Simulation summary

PBE run on SnTiPb₂O₆ [P4/mmm] finished: bulk elastic modulus = 159 GPa
PBE run on HfBe₅ [P6/mmm] finished: bulk elastic modulus = 132 GPa
PBEsol run on ordered InP₀.₂₅As₀.₅Sb₀.₂₅ [P3m1] finished: bulk elastic modulus = 53 GPa
r2SCAN run on CaF2-type platinum dialuminide finished: bulk elastic modulus = 143 GPa
PBEsol run on GaY₃N₄ [Cmmm] finished: bulk elastic modulus = 164 GPa
PET-OMat-S (machine-learned potential) run on Ir₂ReYSi₂ [Cmmm] finished: bulk elastic modulus = 202 GPa
PET-OMat-S (machine-learned potential) run on PdCoGeSi [Pmm2] finished: bulk elastic modulus = 156 GPa
RPBE run on galena (lead monosulfide) finished: bulk elastic modulus = 48 GPa [expt.: bulk modulus 59.3 GPa (galena, single crystal, 298 K, from single-crystal elastic constants)]
PET-OMat-S (machine-learned potential) run on Pb2CuS3 [P-6] finished: bulk elastic modulus = 34 GPa
MACE-MPA-0 (machine-learned potential) run on rock-salt MgS [Fm-3m] finished: bulk elastic modulus = 75 GPa [expt.: bulk modulus 78.9 GPa]
r2SCAN run on cubic TiS2 [Fd-3m] finished: bulk elastic modulus = 54 GPa [expt.: TiS2 (P-3m1): bulk modulus 45.9 GPa (by x-ray diffraction under pressure)]
GFN1-xTB (tight binding) run on fcc iridium finished: bulk elastic modulus = 214 GPa [expt.: bulk modulus 371 GPa (polycrystal, 298 K)]
PET-MAD-S 1.6 (machine-learned potential) run on CdSr₃F₈ [Pm-3m] finished: bulk elastic modulus = 81 GPa
PBE run on ordered Sc₀.₂₅In₀.₇₅N [Pm-3m] finished: bulk elastic modulus = 168 GPa
PET-OMat-S (machine-learned potential) run on ordered Sn₀.₁₂₅Si₀.₈₇₅ [Pm] finished: bulk elastic modulus = 77 GPa
PET-OMat-S (machine-learned potential) run on AgMo₂Te₄ [Fd-3m] finished: bulk elastic modulus = 43 GPa